| Compound | Space group | System | lab value | Method | Mean atomic volume [Å³/atom] |
|---|---|---|---|---|---|
| NiCuGaAl | F-43m | - | - | DFT (r2SCAN) | 12.3 |
| BaCuAuO4 | C2/m | - | - | HSE06+D3 | 15.9 |
| Al2O3 | Cm | - | Al2O3 (R-3c): volume 8.48 Å³/atom (diffraction) | DFT (r2SCAN) | 10.4 |
| NbErSr2O6 | C2/m | non-spin-polarized | - | r2SCAN+rVV10 | 13.8 |
| Ga2Ba3Ge2 | Immm | - | - | DFT (r2SCAN) | 31.2 |
| InBe2LiTe4 | I-4 | - | - | r2SCAN+rVV10 | 26.8 |
| Bi2OF4 | R-3m | - | - | r2SCAN+rVV10 | 16.1 |
| Al3Cd3Ag7TiB4 | P3m1 | - | - | DFT (r2SCAN) | 14.8 |